compound & symmetry & case & method & remark & mean electron effective mass [m_e] & experimental value \\
\hline
Ge2Si3 & R3m & +2% biaxial strain in the (0001) plane & LDA & doubtful & 0.32 & - \\
layered perovskite Na2La2Ti3O10 & - & +3% (001) biaxial strain & GGA-PBEsol & - & 0.63 & - \\
wurtzite AlN & P63mc & -1% uniaxial strain along [0001] & GLLB-SC & - & 0.32 & - \\
cubic BaTiO3 & Pm-3m & - & GGA-PBE & - & 0.61 & BaTiO3 (P4mm): electron mass = 6.5 m_e (n-type) \\
hexagonal ordered Mo0.5W0.5SSe & P-6m2 & - & PBE+D3(BJ) & - & 0.50 & - \\
tetragonal SrWO4 & - & pressurized to 7.5 GPa & GGA-PBEsol & doubtful & 3.50 & - \\
Al2InGaO6 & R3 & +2% biaxial strain in the (0001) plane & GGA-PBE & - & 0.28 & - \\
BiAl3O6 & R3 & - & GGA-PBE & - & 0.63 & - \\
orthorhombic BaPbTi2O6 & Pmm2 & -1% uniaxial strain parallel to [001] & GGA-PBEsol & doubtful & 0.67 & - \\
rhombohedral Hf2IrAgSn2 & R3m & -1.6% uniaxial strain parallel to [1-100] & GGA-PBE & doubtful & 0.45 & - \\
trigonal GeBi2Sb2Te7 & P3m1 & -2.4% (0001) biaxial strain & LAK & doubtful: the gap is so narrow that the bands may be inverted & 0.15 & - \\
monoclinic YAl3O6 & C2/m & -3.6% (001) biaxial strain & GGA-PBE & - & 0.42 & - \\
cubic SrTiO3 & Pm-3m & +2% uniaxial strain parallel to [001] & r²SCAN & - & 0.61 & SrTiO3 (Pm-3m): electron mass = 1.5 mₑ (a cyclotron mass, at a low temperature, by quantum oscillations, on electron-doped single crystals) \\
orthorhombic ordered Mg0.25Cd0.75Te & Amm2 & - & WC & - & 0.08 & - \\
cubic Cs2NaAlF6 & Fm-3m & - & r²SCAN & - & 0.47 & - \\
orthorhombic ordered Si0.25Ge0.75O2 & Immm & pressurized to 1.5 GPa & GGA-PBEsol & - & 0.29 & - \\
orthorhombic NaLuTi2O6 & Amm2 & pressurized to 7.5 GPa & GGA-PBE & doubtful: the k-points may have missed a band edge, or a crossing of bands & 1.41 & - \\
monoclinic Pb3ZnO4 & Cm & - & LDA & - & 0.58 & - \\
monoclinic In4GaAlP6 & Cm & - & r2SCAN+D3(BJ) & - & 0.13 & - \\
Mg2TiSiO6 & R3 & -1.2% uniaxial strain along [0001] & GGA-PBEsol & - & 2.12 & - \\
cubic ordered Ba0.5Sr0.5HfO3 & Fm-3m & - & r²SCAN & - & 0.48 & - \\
trigonal PbMgS2 & P3m1 & - & r²SCAN & - & 0.52 & - \\
trigonal Mg2CdZn3O6 & P3m1 & - & rSCAN & - & 0.26 & - \\
Sc2GeSb2Se7 & P-3m1 & +0.75% biaxial strain in the (0001) plane & rev-vdW-DF2 & - & 0.28 & - \\
orthorhombic LiGaBr4 & Cmmm & - & LDA & - & 0.25 & - \\
monoclinic AlIn2Ga3N6 & Cm & +1.5% axial strain along [100] at fixed cross-section & GLLB-SC & - & 0.15 & - \\
trigonal ordered GaTe0.25Se0.75 & P3m1 & pressurized to 4 GPa & GGA-PBE & - & 0.28 & - \\
orthorhombic ordered ZnS0.25Te0.5Se0.25 & Pmm2 & - & LDA & - & 0.11 & - \\
SrCaSn2O6 & Fm-3m & - & PBE+D3 & - & 0.16 & - \\
CsKFCl & P4/mmm & - & GGA-PBEsol & - & 0.49 & - \\
monoclinic ordered ScGa0.5Al0.5O3 & Cm & - & GGA-PBE & - & 0.60 & - \\
monoclinic ordered In0.5Al1.5O3 & Cm & - & mBJ & - & 0.42 & - \\